DFT results

InGa2Al3N6 (space group P3m1), neutral Al vacancy (site 3 of 3), 36-atom cell
functional: DFT-PBE
mean outward relaxation of the nearest neighbours around the defect: 0.302 Å
maximum host-atom displacement: 0.327 Å

NiSi₂ (100) surface (space group I4/mcm), 8.2 Å thick layer
functional: DFT-PBE
density of states N(E) averaged over approximately E_F ± 0.2 eV: 0.401 states/eV per atom

HgMg₃S₂Se₂ (112̄0) surface (space group P3m1), 8.3 Å thick layer
functional: DFT-r2SCAN
conduction band minimum below the vacuum level: 3.83 eV

SnPt₃S₄Se₄ (space group P2/m)
functional: DFT-r2SCAN
calculated widest DOS gap near the Fermi level E_F: 0.302 eV
calculated highest occupied to lowest unoccupied eigenvalue gap: 0.302 eV

CdZnTe2 (space group P3m1), (11-20) surface, 11.0 Å film
functional: DFT-r2SCAN
average nearest-neighbor distance ⟨d_NN⟩: 2.666 Å
distance between the top and bottom atomic planes of the slab: 9.577 Å
minimum distance between any two atoms: 2.575 Å

SiGe₂N₄ (space group P2₁/m)
functional: DFT-PBEsol
calculated E_gap: 2.88 eV

CoPt₂Ni (110) surface (space group Pmmm), 8.7 Å thick layer
functional: DFT-PBE
total magnetic moment per atom: 0.87 μB/atom

ZnSiAsBi (space group R3m)
functional: DFT-PBEsol
lattice parameter a: 4.163 Å
unit-cell parameter c: 20.48 Å
mass density: 6.114 g/cc
average nearest-neighbor distance ⟨d_NN⟩: 2.454 Å
minimum distance between any two atoms: 2.343 Å

tetragonal CsAuBr₃ (100) surface, 4.0 Å thick layer
functional: DFT-PBE
IP: 5.56 eV

Sn3SSe3Te2, As substituting for Se (site 3 of 3) in a sheet, 16.7% As
functional: DFT-r2SCAN
calculated highest occupied to lowest unoccupied eigenvalue gap: 0.000 eV

Bi₂Sb₂STe₂Se₃ (space group Pm)
functional: r2SCAN+D4
remark: doubtful
direction-averaged hole mass m_h (harmonic mean): 0.160 m_0

BiSbSeTe₂ (space group R3m), nanosheet, 1-layer-thick film
functional: DFT-HSE06
calculated E_gap: 1.14 eV

Pt2STe (space group R3m)
functional: PBE+D3(BJ)
calculated E_gap: 0.00 eV

antiperovskite Y₃TlC
functional: DFT-PBEsol
lattice parameter a: 4.861 Å

LaYTa2O8 (space group P2), neutral Ta interstitial, 24-atom cell
functional: revTPSS
total spin magnetic moment of the cell: 1 μB
maximum local spin moment: 0.363 μB

diamond cubic Si (space group Fd3̄m), substitutional phosphorus impurity (PSi), x_P = 1.85%
functional: DFT-r2SCAN
lattice parameter a: 5.437 Å
average of the 4 shortest interatomic distances from the doping site: 2.355 Å
change in average atomic volume: -0.408 %

MgSiO₃ (100) surface (space group C2/m), 5.2 Å thick layer
functional: HSE06@PBE
calculated E_g^dir: 4.784 eV
experiment: bulk MgSiO3 (enstatite, Pbca): band gap = 8.8 eV (300 K, normal-incidence specular reflectance)

CrFe₂ (101̄0) surface (space group P3̄m1), 13.7 Å thick layer
functional: MEAM (force field)
specific surface energy: 2.46 J m-2

CaZrO₃ (space group P3m1), +2% biaxial strain in the (0001) plane, indexed on the ordered cell
functional: DFT (LDA)
calculated widest DOS gap near the Fermi level E_F: 3.542 eV
calculated highest occupied to lowest unoccupied eigenvalue gap: 3.542 eV

In₃Al₂P₂As₃ (112̄0) surface (space group R3m), 4.1 Å thick layer
functional: DFT-r2SCAN
conduction band minimum below the vacuum level: 3.56 eV

Te₂Se (space group C2)
functional: r2SCAN+D3(BJ)
remark: doubtful
lattice parameter a: 7.470 Å

MgZnSe₂ (112̄0) surface (space group P3m1), 4.1 Å thick layer
functional: SevenNet-l3i5 (machine-learned potential)
specific surface energy: 0.31 J m-2

rhombohedral graphite (C) (space group R3̄m), nanosheet, 2L
functional: DFT-PBEsol
workfunction: 4.37 eV
experiment: C (graphene, P63/mmc): work function = 4.6 eV (monolayer)

W6C5 (space group C2/m), (010) surface, 4.6 Å film
functional: PET-MAD-S 1.6 (machine-learned potential)
specific surface energy: 2.97 J m-2